{"compound": "Pb3HfNb2O9", "space_group": "Cmmm", "system": "on the lattice of Pb3HfTi2O9", "method": "LDA", "average nearest-neighbor distance ⟨dNN⟩ [Å]": 2.127, "average distance from the Nb site to its 6 nearest neighbors [Å]": 1.969}
{"compound": "Pt3Co3Fe2", "space_group": "P4mm", "method": "PBEsol", "volume [A^3/atom]": 12.5}
{"compound": "InTlAs2", "space_group": "P4/mmm", "method": "PBEsol", "density ρ [g/cm3]": 8.036, "average nearest-neighbor distance ⟨dNN⟩ [Å]": 2.862, "unit cell dimension a [Å]": 3.780, "cell length c [Å]": 6.784, "average distance from the As site to its 14 nearest neighbors [Å]": 3.385}
{"compound": "Al5CuMoW", "space_group": "P4/mmm", "system": "+1.5% biaxial strain in the (110) plane", "method": "SevenNet-l3i5 (machine-learned potential)", "strain energy [meV atom⁻¹]": 5.487, "average in-plane normal stress (+ tensile, − compressive) [GPa]": 3.863}
{"compound": "Al2GaSb3", "space_group": "Imm2", "system": "+1% uniaxial strain along [010]", "method": "PBE", "unit cell dimension a [Å]": 4.407, "length of lattice vector b [Å]": 13.34, "cell length c [Å]": 6.191, "density ρ [g/cm3]": 4.461, "average nearest-neighbor distance ⟨dNN⟩ [Å]": 2.697, "shortest bond length from Ga to its first coordination sphere [Å]": 2.695}
{"compound": "AlInO3", "space_group": "R3m", "system": "-3% biaxial strain in the (11-20) plane, other dimensions held", "method": "PBEsol", "me* [m_e]": 0.28}
{"compound": "NbTi2N3", "space_group": "Immm", "method": "MACE-MPA-0 (machine-learned potential)", "arithmetic mean of the Voigt and Reuss shear moduli [GPa]": 128.8, "VRH Young's modulus [GPa]": 333.0, "Voigt-Reuss-Hill Poisson ratio ν_VRH": 0.293, "longitudinal acoustic velocity (polycrystalline average) [km/s]": 8.288, "transverse sound velocity vt of the polycrystalline aggregate [km/s]": 4.486, "Debye temperature from elastic constants [K]": 692.4}
{"compound": "MgSrCl4", "space_group": "P4/mmm", "method": "PBEsol", "formation energy per atom [eV/atom]": -2.03}
{"compound": "VOF3", "space_group": "P21/c", "system": "+1.5% biaxial strain in the (010) plane, other dimensions held", "method": "PBE+D3(BJ)", "calculated minimum direct band gap [eV]": 3.338}
{"compound": "cubic SrTiO3", "space_group": "Pm-3m", "system": "at 8 GPa", "lab value": "SrTiO3 (perovskite, Pm-3m) at ambient pressure: smallest direct gap = 3.75 eV (ellipsometry)", "method": "GW (G0W0@PBE)", "calculated minimum direct band gap [eV]": 3.694}
{"compound": "Al2SnO5", "space_group": "P-1", "system": "-0.8% biaxial strain in the (001) plane", "method": "PBE", "out-of-plane strain normal to (001) [%]": 0.680}
{"compound": "Cd3Se2Te", "space_group": "Cmc21", "system": "+2% biaxial strain in the (010) plane, other dimensions held", "method": "HSE06@PBE", "calculated band gap [eV]": 0.97}
{"compound": "stishovite (silica)", "method": "MACE-MPA-0 (machine-learned potential)", "E − E(P213) [meV atom⁻¹]": 202.5}
{"compound": "AuSbTeSe", "space_group": "R3m", "method": "revPBE", "formation energy per atom [eV/atom]": 0.00}
{"compound": "Hf5ZrN6", "space_group": "P2/m", "method": "PET-MAD-S 1.6 (machine-learned potential)", "arithmetic mean of the Voigt and Reuss shear moduli [GPa]": 130.7, "VRH Young's modulus [GPa]": 328.5, "Voigt-Reuss-Hill Poisson ratio ν_VRH": 0.257, "longitudinal acoustic velocity (polycrystalline average) [km/s]": 5.629, "transverse sound velocity vt of the polycrystalline aggregate [km/s]": 3.219, "Debye temperature from elastic constants [K]": 468.8}
{"compound": "Pd6Ge2Si", "space_group": "P-62m", "system": "+3.6% biaxial strain in the (0001) plane, other dimensions held", "method": "PET-MAD-S 1.6 (machine-learned potential)", "strain energy [meV atom⁻¹]": 39.53, "average in-plane normal stress (+ tensile, − compressive) [GPa]": 10.97}